We ran hybrid DFT (HSE06) on Tl2TeI6 [P21/c] and found that its formation energy is -0.43 eV per atom.

We ran r2SCANh on BaCuB2O5 [C2] and found that its a-axis lattice constant is 6.465 angstrom, its b-axis lattice constant is 9.142 angstrom, its c lattice constant is 4.008 angstrom and its unit-cell angle β is 96.12 deg. Experiment gives it a = 6.485, b = 9.165, c = 3.971 Å (on the paper's own axes).

We ran HSEsol on La4InSbS9 [P41212] and found that its theoretical minimum direct energy gap is 3.09 eV. Experimentally, La4InSbS9 (P41212) has an optical gap of 2.07 eV.

We ran B3LYP on cubic rubidium hexabromostannate and found that its theoretical VBM–CBM gap is 2.69 eV.

We ran MS2 on Be [P63/mmc] and found that its C33 is 378 GPa, its C44 is 182 GPa and its C66 is 153 GPa. In the lab, it shows a C33 of 336.4 GPa (hcp, single crystal, 298 K), a C44 of 162.5 GPa (hcp, single crystal, 298 K) and a C66 of 132.8 GPa (hcp, 300 K).

When lithium fluoride (LiF) [Fm-3m] is calculated with r2SCAN+rVV10, the polycrystalline shear modulus G is 60.2 GPa, the aggregate Young's modulus is 145 GPa, the orientation-averaged Poisson's ratio is 0.200, the C11 is 147 GPa, the C12 is 46.9 GPa and the C13 is 46.9 GPa. In experiments on it, the shear modulus is 48 GPa (cubic, polycrystal, 293 K), the Young's modulus is 112 GPa, the Poisson's ratio is 0.214, the C11 is 112 GPa (rocksalt) and the C12 is 43 GPa (single crystal, 298 K).

We ran r2SCAN0 on scheelite-type SrMoO4 [I41/a] and found that its volume per atom is 14.4 Å³ per atom. Measurements on SrMoO4 (I41/a) find a volume of 14.64 Å³/atom (298 K, diffraction).

We ran vdW-DF-cx on B3 beryllium telluride and found that its a-axis lattice constant is 5.639 angstrom. Measurements on it find a = 5.63 Å (zincblende).